{"compound": "CeOs2Ir2B4", "space_group": "P42, No. 77", "method": "DFT (PBE)", "maximum atomic magnetic moment μ_max [Bohr magnetons]": 0.31, "saturation magnetisation μ_0M_s [T]": 0.03, "magnitude of the spin polarization at the Fermi level [%]": 55, "magnetic energy difference ΔE = E_other − EFM (lowest-energy other order) [meV per magnetic atom]": 1}
{"compound": "MnTiO4", "space_group": "Pmn21, No. 31", "method": "r2SCAN meta-GGA", "compression modulus [GPa]": 240}
{"compound": "lutetium tantalate (LuTaO4)", "space_group": "P21, No. 4", "method": "r2SCAN meta-GGA", "electron effective mass in the lightest direction [mₑ]": 1.07, "electron effective mass in the heaviest direction [mₑ]": 3.57, "electron effective mass for density of states calculations [mₑ]": 3.31, "energy of the next band above the CBM at the same k-point, relative to the CBM [eV]": 0.00, "smallest splitting between the lowest and next conduction bands near the conduction band minimum [eV]": 0.00, "smallest principal effective mass of holes [mₑ]": 1.64}
{"compound": "titanium(III) oxyfluoride (TiOF)", "space_group": "Pmmn, No. 59", "method": "r2SCAN+rVV10", "remark": "the magnetic order is undecided", "maximum atomic magnetic moment μ_max [Bohr magnetons]": 0.70, "saturation magnetisation μ_0M_s [T]": 0.00, "magnetic energy difference ΔE = E_other − EFM (lowest-energy other order) [meV per magnetic atom]": -0.9}
{"compound": "Rb3NiO2(O2)2", "space_group": "P-1, No. 2", "method": "HSE06 hybrid DFT", "electronic band gap at the HSE06 level [eV]": 2.26}
{"compound": "Li2MoO4", "space_group": "I-4", "method": "r2SCAN meta-GGA", "cell volume per atom [Å³/atom]": 13, "lab value": "Li2MoO4 (R-3): volume = 13.49 Å³/atom (150 K, diffraction)"}
{"compound": "KCu2AuF8", "space_group": "C2/m, No. 12", "system": "bands: pbesol", "method": "DFT (PBEsol)", "frontier d-band width W [eV]": 1.32, "maximum hopping amplitude t_max of the frontier d bands [eV]": 0.176, "spread of the on-site energies of the frontier d orbitals [eV]": 0.00}
{"compound": "dimagnesium carbide (Mg2C)", "space_group": "Fm-3m, No. 225", "method": "diffusion Monte Carlo on cohesion (with LDA's fixed nodes, against r2SCAN+rVV10)", "ΔE_coh (DMC − DFT) [eV per atom]": -0.25}
{"compound": "Tl3AuSe2", "space_group": "R-3c, No. 167", "method": "r2SCAN+rVV10", "mass density [g/cm^3]": 8.58, "cohesive energy (E_coh) [eV per atom]": 3.00}
{"compound": "manganese(III) arsenate (MnAsO4)", "space_group": "C2/c, No. 15", "method": "r2SCAN+U+rVV10", "E_form [eV per atom]": -1.7}
{"compound": "GaBS3", "space_group": "Cc, No. 9", "method": "r2SCAN meta-GGA", "mass density [g/cm^3]": 3.33, "cohesive energy (E_coh) [eV per atom]": 4.15}
{"compound": "copper(I) sulfide (Cu2S)", "space_group": "Fm-3m, No. 225", "method": "DFT (PBE)", "mass density [g/cm^3]": 6.09, "formation energy with respect to competing phases [meV/atom]": 106, "cohesive energy (E_coh) [eV per atom]": 3.41, "electronic DOS g(EF) [per eV per atom]": 0.02, "lab value": "density = 5.6 g/cm³ (β, cubic CaF2 type); Cu2S (phase not stated): cohesive energy = 3.55 eV per atom (heats of formation)"}